DFT results

Within r²SCAN, a neutral P vacancy (V_{P}) (4-fold site) in CaP₄ (#14) (cell size N_atoms = 30) is found to have a total magnetization of the cell of 1 μ_B and a maximum local spin moment of 0.254 μ_B.

The (010) face of Ag₂TeS₃ (#9) (17.0 Å thick film) was studied in HISS+SOC, where its theoretical energy band gap equals 2.7 eV.

Within HSE, Sn substituting for P (site 2 of 2) in Ga6P5As (P31m) (1 in 15) is found to have a substitution energy E_sub of 2.7 eV.

The (110) face of LiPdH (#123) (3.9 Å thick film) was studied in r²SCAN, where its CBM depth below vacuum equals 4.4 eV.

PtSTe (#8) was studied in r2SCAN+D3(BJ), where its B_0 equals 46 GPa.

Within r2SCAN+D4, a neutral Ga vacancy (V_{Ga}) (site 2 of 5) in InGa₅PAs₅ (#6) (cell size N_atoms = 24) is found to have a theoretical largest E_g near the Fermi energy of 0.828 eV and a theoretical E_gap (HOMO-LUMO) of 0.000 eV.

Within BLYP, the (001) face of SrPdP (#198) (9.5 Å thick film) is found to have an electron work function of 2.9 eV.

An atomically thin sheet of NbS₂F₂ (#2) (2-layer-thick film) was studied in HISS, where its theoretical energy band gap equals 3.3 eV.

Within r2SCAN+rVV10, the (110) face of SrSn₂Te₃ (#26) (12.1 Å thick film) is found to have an E_vac − E_VBM of 4.6 eV.

Within rMS-RPBEl, Pt₂SSe₃ (#11) (remark: doubtful: the gap is so narrow that the bands may be crossed or inverted) is found to have a theoretical energy band gap of 0.0 eV.

Within r²SCAN, a neutral O vacancy (V_{O}) (site 3 of 8) in HfTi₃O₈ (#8) (pure-element reservoirs, 36-atom supercell) is found to have a formation enthalpy of 5.5 eV.

Within HSE, ScInGaAl₂N₅ (#20) is found to have a mean separation ⟨d⟩ between scandium and its 4 closest neighbors of 2.075 Å.

A neutral Ge vacancy (V_{Ge}) (site 2 of 2) in Si₂CGe (#26) (pure-element reservoirs, 32-atom supercell) was studied in r2SCAN+SOC (remark: doubtful: it includes the strain energy of another functional's geometry), where its formation enthalpy equals 0.8 eV.

Within HISS, an atomically thin sheet of GaSe₂ (#2) (1L nanosheet) is found to have a theoretical energy band gap of 2.0 eV.

Within GGA-PBEsol, the (001) surface of NiSeS (P213) (11.3 Å film) is found to have a γ_surf of 0.4 J/m².

Zn at the As position (Zn_{As}) in Y₆MnAs₂ (#157) (on 1 of 6 sublattice sites) was studied in r²SCAN, where its mean density of states in a window of roughly ±0.4 eV centred on E_F equals 0.586 states/eV per atom, its spin polarisation of the electronic states near the Fermi level equals 24.14 %, its total magnetization of the cell equals 1.948 μ_B and its maximum local spin moment equals 3.873 μ_B.

Within MS-B86bl, a slab cut parallel to the (100) plane of CaMg₂Cu₄ (≈13-Å-thick layer with the outermost Cu substituted by Ag, indices in the ordered crystal's lattice basis) is found to have a mean density of states in a window of roughly ±0.2 eV centred on E_F of 0.417 states/eV per atom.

Neutral interstitial C (Cᵢ) in Fe₆Co (#166) (cell size N_atoms = 28) was studied in GAM, where its mean density of states in a window of roughly ±0.4 eV centred on E_F equals 0.539 states/eV per atom, its spin polarisation of the electronic states near the Fermi level equals -44.03 %, its total magnetization of the cell equals 68.5 μ_B and its maximum local spin moment equals 2.742 μ_B.

Within r²SCAN, TiPd₂ (#139) is found to have a mean density of states in a window of roughly ±0.4 eV centred on E_F of 0.590 states/eV per atom.

Sr substituting for La in LaSbP2 (Cm) (1 in 9) was studied in r²SCAN, where its unit cell dimension a equals 11.44 Å, its cell length b equals 3.970 Å, its c-axis length equals 4.383 Å, its average distance from the impurity site to the 9 nearest atoms equals 3.224 Å and its change in cell volume per atom equals 0.512 %.

Mn3N2 (R-3c) was studied in GGA-PBEsol, where its mean density of states in a window of roughly ±0.2 eV centred on E_F equals 0.987 states/eV per atom, its spin polarisation of the electronic states near the Fermi level equals -17.44 % and its maximum local spin moment equals 1.105 μ_B. In experiments on Mn3N2 (I4/mmm), the ordered moment is 3.4 μB (for Mn, 11 K, neutron powder diffraction).

An atomically thin sheet of As₃Se₄ (#166) (1L nanosheet) was studied in LDA, where its mean density of states in a window of roughly ±0.2 eV centred on E_F equals 0.391 states/eV per atom.

Within GGA-PBEsol, the (110) face of ThIrBi (#216) (7.2 Å thick film) is found to have a theoretical energy band gap of 0.0 eV.

The (101) surface of Hf4CuP (P4/mcc) (8.1 Å film) was studied in GGA-PBEsol, where its electron work function equals 3.7 eV.